Task: estimate the PBEsol+DMFT result for MnAu4Cd3 (space group I4/mmm).
Answer: largest lasting moment of a d shell in the paramagnet 3.753 μB and largest instantaneous moment of a d shell 3.840 μB

Q: What does PBEsol give for SbNO (space group I212121) (-4.5% uniaxial strain along [001])?
A: The volume is 19.6 Å³/atom.

Task: estimate the SevenNet-l3i5 (machine-learned potential) result for L12 TaCo3.
Answer: bulk modulus 244 GPa

Task: estimate the r2SCAN result for GaAlB2As4 (space group Ima2).
Answer: volume 18.2 Å³/atom

Task: estimate the rev-vdW-DF2 result for SrGaSiH (space group P3m1) (-2.4% biaxial strain in the (10-10) plane).
Answer: volume 17.9 Å³/atom
Experiment gives unstrained SrGaSiH (P3m1) a volume of 19.00 Å³/atom (diffraction).

Task: estimate the PBEsol result for Co2Pd2Pt (space group I4mm) (remark: doubtful).
Answer: magnetocrystalline anisotropy (positive for an easy axis) 0.103 meV/atom and magnetocrystalline anisotropy per volume (positive for an easy axis) 1.262 MJ/m³

Q: What does EAM (force field) give for D022 TaPd3 (space group I4/mmm) (+2.4% uniaxial strain along [100])?
A: The energy relative to the unstrained cell is -2.851 meV/atom and the uniaxial stress, positive in tension is -2.265 GPa.

Q: What does HSE12s give for V2GaC (space group R-3m)?
A: The volume is 11.6 Å³/atom.

Q: What does mBEEF give for KLiTlAs (space group R3m)?
A: The volume is 28.2 Å³/atom.

Q: What does HSE06 give for Cd2SnSe3S (space group Cm) (+1.2% uniaxial strain along [001])?
A: The lattice constant a is 8.673 Å, the lattice constant b is 8.534 Å, the lattice constant c is 7.073 Å, the density is 4.895 g/cm³, the mean distance to the nearest neighbour is 2.508 Å and the shortest distance from Cd to its first shell of neighbours is 2.565 Å.

Q: What does r2SCAN give for Rb2KAg3Sb2 (space group R-3m) (-2% biaxial strain in the (10-10) plane)?
A: The volume is 32.9 Å³/atom.

Task: estimate the PBEsol result for MnRh2WO8 (space group Cmmm) (-1.2% biaxial strain in the (100) plane).
Answer: magnetic moment 0.22 μB/atom